RbAgF4 (#84); PBE0; theoretical energy gap 5.14 eV
Au4Al (#198); PBE; theoretical energy gap 0.00 eV; vs measured: band gap 0 eV (a metal, no gap)
Na3BO3 (sodium orthoborate) (#176); HSE06; theoretical energy gap 4.45 eV
LiTlSnF6 (#149); HSE06; theoretical energy gap 5.31 eV
Na2CaPaF9 (#123); r²SCAN; theoretical energy gap 2.38 eV
Ag3F8 (P-1); HSE06; theoretical energy gap 2.26 eV
Li4Cu2Se3 (C2/m); r2SCANh; theoretical energy gap 2.35 eV
Li2MgI4 (#82); r2SCAN+rVV10; theoretical energy gap 4.50 eV
MnSe (P-3m1); HSE06; theoretical energy gap 2.75 eV; vs measured: MnSe (NaCl type, Fm-3m): band gap 2.5 eV
Mg2Si (Fm-3m); r2SCANh; theoretical energy gap 0.78 eV; vs measured: band gap 0.78 eV (antifluorite, indirect, extrapolated to 0 K, electrical measurements)
Sr4Pt5Sn3 (#38); r²SCAN; theoretical energy gap 0.00 eV
BaZnAsF (P4/nmm); G0W0 with spin-orbit coupling; theoretical energy gap 1.22 eV
Nd(OH)3·H2O (#62); r2SCAN+rVV10 (remark: 4f levels left out); theoretical energy gap 4.65 eV
RbAlSe2 (#119); HSE06; theoretical energy gap 2.75 eV
GdBe2 (Fd-3m); r2SCAN+rVV10; theoretical energy gap 0.00 eV
InCl3 (C2/m); PBE; theoretical energy gap 3.54 eV
CaMgRhH5 (P42mc); HSE06; theoretical energy gap 1.43 eV
LiAlSn5 (#44); r²SCAN; theoretical energy gap 0.09 eV
Al2W2O9 (#87); r²SCAN; theoretical energy gap 3.79 eV
Ba2BiO3I (P21/m); HSE06; theoretical energy gap 4.39 eV
NaLiBa2F6 (#14); HSE06; theoretical energy gap 9.02 eV
BaSbO3 (#148); DD-r2SCANH with spin-orbit coupling; theoretical energy gap 1.92 eV; vs measured: BaSbO3 (breathing-distorted cubic perovskite, Fm-3m): smallest direct gap 2.54 eV (powder, 300 K, diffuse reflectance spectroscopy)
NaLiSi3O7 (#9); an optimally tuned hybrid; theoretical energy gap 9.25 eV
ScMoF6 (#225); HSE06; theoretical energy gap 3.93 eV
Cu3BeI5 (P1); HSE06; theoretical energy gap 3.37 eV
Ti2TcAl (#123); r²SCAN; theoretical energy gap 0.00 eV
CaMg2Bi2 (#164); HSE06+D3; theoretical energy gap 1.15 eV
CsRbTe (#216); HSE06; theoretical energy gap 2.63 eV
Cs2ThMo3O12 (#146); r²SCAN; theoretical energy gap 4.51 eV
SrMgFeH5 (#139); r²SCAN; theoretical energy gap 0.82 eV
Cs2PaUO6 (#225); HSE06; theoretical energy gap 3.79 eV
CrSeBr (chromium selenide bromide) (#109); r²SCAN; theoretical energy gap 1.37 eV